Computed values

When Sr<sub>2</sub>MnZnO<sub>2</sub>Se<sub>2</sub> (space group Cm) is calculated with HSEsol, the volume is 21 Å³/atom. We ran DFT (PBEsol) on Mg2Pd3Si (space group R-3m) and found that its volume is 16 Å³/atom. We ran TM on Ti<sub>5</sub>Fe (space group P4/mmm) and found that its volume is 16 Å³/atom. We ran DFT (PBEsol) on HfZrNiS4 (space group Cm) and found that its volume is 18 Å³/atom. When Ba5Bi2OSe (space group P4/mmm) is calculated with MACE-MPA-0 (machine-learned potential), the volume is 39 Å³/atom. When Fe3Ge (space group Fm-3m) (+3% biaxial strain in the (110) plane) is calculated with HSE06 hybrid DFT (remark: doubtful: the cells may be in different spin or electronic states, so their differences needn't come from the stated change), the volume is 13 Å³/atom. In the lab, unstrained Fe3Ge (P63/mmc) shows a volume of 12.21 Å³/atom (diffraction). We ran HISS on Sc4Sb3Se (space group Cmmm) and found that its volume is 24 Å³/atom. We ran DFT (PBEsol) on Sr<sub>2</sub>BiI (space group R-3m) and found that its volume is 39 Å³/atom. When Ta<sub>2</sub>WTi<sub>3</sub> (space group Amm2) is calculated with DFT (PBEsol), the volume is 17 Å³/atom. When Sr<sub>2</sub>IrGa (space group R3m) is calculated with SevenNet-l3i5 (machine-learned potential), the volume is 35 Å³/atom. When NaGeP (space group R3m) is calculated with r2SCAN meta-GGA, the volume is 22 Å³/atom. When TaMo<sub>5</sub> (space group P4/mmm) is calculated with MS-PBEl, the volume is 16 Å³/atom.